Simulation summary

Formula; Space group; Case; experiment; Functional; Remark; Result
Hf3TiSe8; P2/m; sheet, 2 layers; -; HSEsol; -; computed min. direct gap 0.729 eV
strontium ruthenium aluminum oxide SrRuAlO6; P312; (11-20) slab, 10.0 Å film; -; PBEsol; -; computed band gap 0.00 eV
CdCu2SiS4 (100) surface; I-42m; 5.4 Å film; -; HISS; doubtful: it includes the strain energy of another functional's geometry; surface energy per unit area 0.82 J m⁻²
Rh-In compound Rh8In; I4/mmm; (110) slab, 11.5 Å film; -; LDA; -; mean density of states in a window of roughly ±0.2 eV centred on E_F 1.600 states/eV per atom
La2IrPd; Fm-3m; Fe substituting for Ir, 1 in 8; -; r2SCAN; doubtful: the run may have ended in a false, metastable or unconverged electronic or spin state; "lattice parameter a 7.247 Å; ⟨d⟩ from the doped site to its 8 NNs 3.185 Å; volume change per atom 0.403 %"
Hf-Rh-Pd compound Hf4RhPd; Cmmm; (100) slab, 6.9 Å film; -; PBEsol; -; mean density of states in a window of roughly ±0.2 eV centred on E_F 1.088 states/eV per atom
Sb2SeTe2; P-1; -; Sb2SeTe2 (R-3m): band gap 0.34 eV (296 K, optical transmission); mBEEF; -; "computed largest energy gap near the Fermi level 0.236 eV; computed energy gap between occupied and unoccupied states 0.236 eV"
yttrium tin carbide Y2SnC; P6_3/mmc; (10-10) slab, 15.5 Å film; -; HSE06; -; computed band gap 0.00 eV
ordered Cd0.2Hg0.8S0.4Se0.6 (100) surface; Imm2; 4.3 Å film; -; HISS; -; electron affinity χ 3.99 eV
TaZn8; I4/mmm; (100) surface, 4.1 Å film; -; WC; -; mean density of states in a window of roughly ±0.2 eV centred on E_F 0.608 states/eV per atom
scandium sulfide Sc2S3; P-1; -; Sc2S3 (Fddd): band gap 2.78 eV; HSE06; -; "computed largest energy gap near the Fermi level 2.245 eV; computed energy gap between occupied and unoccupied states 2.245 eV"
Pt-Pd-Cu compound PtPd5Cu6; Cmmm; -; -; r2SCAN; -; V/N 13.3 Å³ per atom
chalcopyrite ZnGeAs2; I-42d; Sn substituting for Ge, 1 in 8; -; AM05; doubtful: it includes the strain energy of another functional's geometry; substitution energy E_sub 0.00 eV
NiBa2B2O6; C2/m; -; -; HSE06; -; maximum site-projected spin moment 1.773 μ_B
Co-Ni compound CoNi4; I4/m; (001) slab, 3.5 Å film; -; PBEsol; -; "mean density of states in a window of roughly ±0.2 eV centred on E_F 1.553 states/eV per atom; spin polarization ratio near the Fermi energy -71.10 %; maximum site-projected spin moment 1.923 μ_B"
Pd4Au2Ag; P1; -; -; r2SCAN; -; mean density of states in a window of roughly ±0.4 eV centred on E_F 0.983 states/eV per atom
RaIrPtO6; P312; -; -; HSE06; -; maximum site-projected spin moment 1.455 μ_B
copper molybdenum selenide Cu2MoSe4; I-42m; 2D sheet, 1 layer; -; r2SCAN; -; ionization potential (IP) 5.44 eV
Mg3Y2Au4; P-3m1; (11-20) surface, 9.5 Å film; -; r²SCAN+SOC; doubtful: it includes the strain energy of another functional's geometry; surface energy per unit area 1.09 J m⁻²
lead hafnium tin oxide Pb3Hf2SnO9; P3m1; neutral vacant hafnium site (site 2 of 2), 30-atom cell; -; r2SCAN; doubtful: the moment doesn't fit the electron count, so bands are partly filled on this k-mesh; "M_tot per cell 2.875 μ_B; maximum site-projected spin moment 0.813 μ_B"
Ti-Mo-Fe compound Ti6MoFe; Fmmm; -; -; BEEF-vdW; -; mean density of states in a window of roughly ±0.4 eV centred on E_F 1.438 states/eV per atom
PtY8P3Te4; R-3m; -; -; LAK; -; mean density of states in a window of roughly ±0.4 eV centred on E_F 0.499 states/eV per atom
calcium palladium nickel arsenide Ca2PdNi3As4; P-4m2; -; -; PBEsol; -; mean density of states in a window of roughly ±0.4 eV centred on E_F 0.548 states/eV per atom
GaNbO4; I41md; (110) surface, 9.3 Å film; -; r²SCAN+rVV10; -; surface energy per unit area 1.20 J m⁻²